Computed values

Compound, Space group, System, Functional, Result, observed
Ti2CN, #166, -, PBEsol, length of lattice vector a 3.004 Å; unit-cell edge length c 14.74 Å, -
GdRu2Si2 (gadolinium ruthenium silicide), #139, -, PBE, length of lattice vector a 4.188 Å; unit-cell edge length c 9.658 Å, "a = 4.165, c = 9.613 Å (tetragonal ThCr2Si2-type, 300 K, neutron powder diffraction)"
ordered Hf0.4Zr0.6N, #12, "C on the N site (C(N)) (next to 3 Hf and 3 Zr), substitution level 1/15", PBE, length of lattice vector a 5.611 Å; unit-cell parameter b 3.241 Å; unit-cell edge length c 13.38 Å; average distance from the dopant site to its 6 nearest neighbors 2.268 Å; change in average atomic volume 0.532 %, -
Pd2GeSi, Pmn21, -, PBEsol, length of lattice vector a 3.429 Å; unit-cell parameter b 5.736 Å; unit-cell edge length c 6.177 Å; crystal density 8.570 g/cm³; average nearest-neighbour interatomic distance 2.467 Å; min. internuclear distance 2.427 Å, -
cubic ZnTe, -, "Se on the Te site (Se(Te)), substitution level 1/16", PBE, length of lattice vector a 6.153 Å; average distance from the dopant site to its 4 nearest neighbors 2.531 Å; change in average atomic volume -1.328 %, -
calcite-type FeBO3, -, -, r²SCAN, length of lattice vector a 4.624 Å; unit-cell edge length c 14.49 Å, "a = 4.626, c = 14.493 Å (rhombohedral calcite structure, single crystal)"
In2SSe2, #8, -, PBE+D3(BJ), length of lattice vector a 19.80 Å; unit-cell parameter b 3.883 Å; unit-cell edge length c 6.907 Å; crystal density 5.585 g/cm³; average nearest-neighbour interatomic distance 2.587 Å; β angle of the conventional unit cell 110.0 degrees, -
BaSnF4, -, sheet, PBEsol, length of lattice vector a 4.331 Å; thickness t measured between outermost atomic centres 8.258 Å, -